## layered lithium cobalt oxide, (11-20) in-plane biaxial strain of -1.5%
AM05 results
average volume per atom: 7.8 Å3/atom
expt.: unstrained LiCoO2 (R-3m): volume = 8.04 Å³/atom (298 K, diffraction)

## Pb2FeSe2Te (P3m1)
r2SCAN results
remark: doubtful: it includes the strain energy of another functional's geometry
ΔH$_f$: -0.35 eV per atom

## ilmenite-type ZnSnO$_3$
SevenNet-l3i5 (machine-learned potential) results
ΔH$_f$: -1.51 eV per atom

## Cu$_2$GaAlO$_4$ (No. 164)
RPBE results
average volume per atom: 11.1 Å3/atom

## TiSi2O6 (C222), -1% biaxial strain in the (001) plane
PBE0 results
calculated energy band gap: 6.58 eV

## Ge2SbScO5 (P3m1)
rev-vdW-DF2 results
density of states N(E) averaged over approximately E$_F$ ± 0.2 eV: 0.234 states/eV per atom

## LiBiHf$_2$O$_6$ (No. 121), at p = 16 GPa
PBEsol results
conduction-band effective mass: 0.42 m0

## MgPbZn$_2$Te$_4$ (No. 115)
PBE results
calculated min. direct gap: 1.295 eV

## KInSn (No. 216)
PBEsol results
mass density: 4.651 g/cm^3
average nearest-neighbor distance: 3.162 Å
unit-cell parameter a: 7.302 Å
mean K-site bond distance (CN = 4): 3.162 Å

## Hf2WTiO8 (Cmmm)
PBEsol results
remark: doubtful: it includes the strain energy of another functional's geometry
ΔH$_f$: -3.04 eV per atom

## hcp Zr, sheared by +3.38% between the [0001] and [1-100] axes
PBE results
average nearest-neighbor distance: 3.140 Å
shortest center-to-vertex distance in the Zr coordination polyhedron: 3.140 Å
longest Zr–neighbour distance in the first coordination sphere: 3.243 Å

## Al$_4$TeSe$_2$S, 2D form, both in-plane lattice constants changed by +3%
HSE06@PBE results
remark: doubtful
VBM depth below vacuum: 6.12 eV

## Pb$_2$ZrSnO$_6$ (No. 160)
PBE results
remark: doubtful
directionally averaged hole effective mass (harmonic mean): 1.820 m0

## PtCoNi$_6$ (No. 123)
PBE results
net magnetic moment μ: 0.72 μB/atom

## MoFeSn (P63/mmc)
PET-OMat-S (machine-learned potential) results
Hill-averaged shear modulus G$_H$: 37.99 GPa
Hill-averaged Young's modulus: 105.0 GPa
ν$_H$: 0.382
isotropic aggregate V$_P$: 4.574 km s⁻¹
v$_t$ (polycrystal): 2.000 km s⁻¹
Debye temperature derived from elastic moduli: 268.2 K

## cubic PbTiO$_3$
PBE0 results
calculated energy band gap: 3.41 eV